Calculated properties

Q: What does PET-OMat-S (machine-learned potential) give for an ultrathin sheet of SnPbGeTe4 (-0.8% biaxial strain in its plane)?
A: The energy relative to the unstrained cell is 0.595 meV/atom and the mean in-plane stress, positive in tension is -0.542 N/m.

Task: estimate the LDA+SOC result for MnNbP2 (space group P-3m1) (at 4.5 GPa).
Answer: magnetic moment 0.40 μB/atom

Q: What does HSE06@PBE give for tetragonal Sr2GaTaO6 (strontium gallium tantalate) (space group I4/m) (+0.5% biaxial strain in the (001) plane)?
A: The computed band gap is 5.90 eV.

Q: What does r²SCAN give for hexagonal Ni (nickel) (space group P6_3/mmc)?
A: The magnetic moment is 0.74 μB/atom.
Experiment gives Ni (Fm-3m) a saturation moment per atom of 0.606 μB (extrapolated to 0 K).

Task: estimate the GGA-PBEsol result for an ultrathin sheet of MoTe2 (molybdenum ditelluride).
Answer: work function 4.53 eV

Task: estimate the GGA-PBE result for W3MoO12 (space group Pmmm) (+1% uniaxial strain along [100], other dimensions held).
Answer: energy relative to the unstrained cell 2.398 meV/atom and uniaxial stress, positive in tension 5.604 GPa

Q: What does MACE-MPA-0 (machine-learned potential) give for tetragonal ordered Mg0.5Cd0.25Zn0.25O (space group P4/mmm) (-1.5% biaxial strain in the (100) plane)?
A: The volume is 10.9 Å³/atom.

Task: estimate the GGA-PBE result for SnSi2O6 (space group C2).
Answer: computed band gap 3.38 eV

Task: estimate the r²SCAN result for tetragonal CrW2O9 (space group P4/mmm) (on the lattice of W2MoO9).
Answer: mean distance to the nearest neighbour 1.896 Å and mean distance from the Cr site to its 6 nearest neighbours 1.893 Å

Task: estimate the GGA-PBE result for rhombohedral FeGaO3 (space group R32) (-2.4% biaxial strain in the (11-20) plane) (remark: not the ground state).
Answer: largest spin moment on one atom 4.016 μB, energy relative to the unstrained cell 12.01 meV/atom and mean in-plane stress, positive in tension -7.657 GPa
In the lab, unstrained FeGaO3 (Pna21) shows an ordered moment of 4.5 μB (for Fe, Fe2 site).

Task: estimate the r²SCAN result for zinc-blende hafnium monocarbide (space group F-43m).
Answer: computed band gap 0.54 eV

Q: What does LDA give for rhombohedral Bi (space group R-3m) (at 4.5 GPa) (remark: doubtful)?
A: The density of states within about 0.2 eV of the Fermi level is 0.067 states/eV per atom.

Task: estimate the GGA-PBE result for trigonal ordered Si0.5Sn0.5 (space group P3m1) (-1% biaxial strain in the (11-20) plane).
Answer: density of states within about 0.2 eV of the Fermi level 0.151 states/eV per atom, energy relative to the unstrained cell 1.759 meV/atom and mean in-plane stress, positive in tension -1.028 GPa

Q: What does MACE-MPA-0 (machine-learned potential) give for a sheet of WPI (+1.5% biaxial strain in its plane)?
A: The lowest optical phonon at the zone centre (negative if imaginary) is 92.58 cm⁻¹.

Task: estimate the LDA result for monoclinic BaK2GeO4 (space group C2) (on the lattice of K2PbGeO4) (remark: doubtful).
Answer: hole mass (harmonic mean over directions) 1.748 m_e

Q: What does GGA-PBEsol give for rock-salt gallium(III) nitride (space group Fm-3m)?
A: The energy relative to the wurtzite structure is 340.2 meV/atom, the shear modulus (Hill average) is 151.8 GPa, the Young's modulus (Hill average) is 371.8 GPa, the Poisson's ratio (Hill average) is 0.225, the longitudinal speed of sound in a polycrystal is 7.671 km/s and the transverse speed of sound in a polycrystal is 4.568 km/s.
When GaN (P63mc) is measured, the Young's modulus is 320 GPa, the Poisson's ratio is 0.183 (298 K), the longitudinal speed of sound is 7.8 km/s (from the single-crystal elastic constants) and the transverse speed of sound is 4.44 km/s (from the single-crystal elastic constants). When GaN (wurtzite, P63mc) is measured, the shear modulus is 121 GPa (single crystal, indentation).

Q: What does GGA-PBEsol give for tetragonal ordered PbHf0.5Ti0.5O3 (space group I4/m) (remark: doubtful)?
A: The hole mass (harmonic mean over directions) is 0.666 m_e.

Q: What does GGA-PBEsol give for tetragonal Ga2AlP3 (space group I-4m2)?
A: The lattice constant a is 3.854 Å, the lattice constant c is 16.33 Å, the density is 3.550 g/cm³, the mean distance to the nearest neighbour is 2.358 Å, the shortest distance from Al to its first shell of neighbours is 2.362 Å and the longest distance from Al to its first shell of neighbours is 2.362 Å.

Task: estimate the vdW-DF-cx result for monoclinic Ta3Hf3BC5 (space group Cm).
Answer: density of states within about 0.4 eV of the Fermi level 0.268 states/eV per atom

Q: What does PBE+D3(BJ) give for trigonal ordered In0.25Ga0.75Se (space group P3m1) (-1.5% biaxial strain in the (0001) plane, other dimensions held)?
A: The computed smallest direct gap is 0.808 eV.

Task: estimate the r²SCAN result for orthorhombic SnGeSi (space group Imm2).
Answer: lattice constant a 4.130 Å, lattice constant b 4.165 Å, lattice constant c 17.81 Å, density 4.757 g/cm³, mean distance to the nearest neighbour 2.500 Å and shortest distance from Ge to its first shell of neighbours 2.468 Å

Q: What does SevenNet-l3i5 (machine-learned potential) give for cubic YC6 (space group Pm-3m)?
A: The volume is 9.2 Å³/atom.

Task: estimate the GGA-PBE result for trigonal ordered Cd0.5Mg0.5Te (space group P3m1).
Answer: density 4.601 g/cm³, mean distance to the nearest neighbour 2.834 Å, lattice constant a 4.643 Å, lattice constant c 7.577 Å and mean distance from the Mg site to its 4 nearest neighbours 2.825 Å

Q: What does GGA-PBEsol give for zinc-blende BP (space group F-43m) (-0.5% uniaxial strain along [111])?
A: The energy relative to the unstrained cell is 0.382 meV/atom and the uniaxial stress, positive in tension is -2.076 GPa.

Q: What does r²SCAN give for rhombohedral CuNb (space group R-3m)?
A: The formation energy is 0.28 eV/atom.

Task: estimate the HSE result for a sheet of HfSnSe2S2 (-0.8% uniaxial strain in its plane, at right angles to a shortest lattice vector) (remark: doubtful).
Answer: ionization potential 6.49 eV

Q: What does MACE-MPA-0 (machine-learned potential) give for CaFe2PAs (space group I4mm) (-3% uniaxial strain along [100], other dimensions held)?
A: The energy relative to the unstrained cell is 9.650 meV/atom and the uniaxial stress, positive in tension is -6.856 GPa.

Task: estimate the SevenNet-l3i5 (machine-learned potential) result for monoclinic Co3PdGeSi3 (space group Pm).
Answer: lowest optical phonon at the zone centre (negative if imaginary) 94.63 cm⁻¹

Q: What does GGA-PBEsol give for monoclinic ordered In0.5Al0.5Sb (space group Cm)?
A: The volume is 31.8 Å³/atom.

Q: What does PBE+D3 give for an ultrathin sheet of Bi3SbTe6?
A: The electron affinity is 4.29 eV.

Q: What does HSE06@PBE give for cubic perovskite potassium niobium oxide (+2% biaxial strain in the (001) plane, other dimensions held)?
A: The computed band gap is 3.30 eV.

Task: estimate the GGA-PBE result for monoclinic Nb3CN2 (space group C2/m) (remark: without LO-TO splitting).
Answer: highest zone-center phonon 672 cm-1